formula  space group  system  functional  volume [Å³/atom]  lab value
Cu2CdPbSTe3  Cm  -  DFT-r2SCAN  28.7  -
orthorhombic indium phosphide (InP)  Cmc2_1, orthorhombic  -  DFT-r2SCAN  25.8  InP (F-43m): volume 25.27 Å³/atom (diffraction)
trigonal MgHgZn2O4  P3m1, trigonal  -  MACE-MPA-0+D3(BJ) (machine-learned potential)  13.3  -
tetragonal RbKCaH4  I4mm, tetragonal  -  BLYP  21.4  -
orthorhombic NbNi3  Pmmn, orthorhombic  uniaxially strained by -2% along [010]  DFT-PBEsol  11.8  unstrained NbNi3 (Pmmn): volume 12.44 Å³/atom (diffraction)
orthorhombic RuAl7  Cmmm, orthorhombic  -  DFT (LDA)  14.7  -
tetragonal TaW5Ti2  I4/mmm, tetragonal  -  EAM (force field)  16.5  -
monoclinic Cu2Al2SeSTe2  C2, monoclinic  -  DFT (LDA)  22.4  -
InGaS3  Cmc21  -  rVV10  23.1  -
monoclinic Nb3Si5As  C2, monoclinic  -  rev-vdW-DF2  15.1  -
orthorhombic Al2In2PAsSb2  Fmm2, orthorhombic  uniaxially strained by -2% along [100]  DFT-HSE06  27.6  -
orthorhombic K2PtS2  Immm, orthorhombic  (010) plane strained biaxially by +3%  DFT-PBEsol  24.5  unstrained K2PtS2 (Immm): volume 23.82 Å³/atom (diffraction)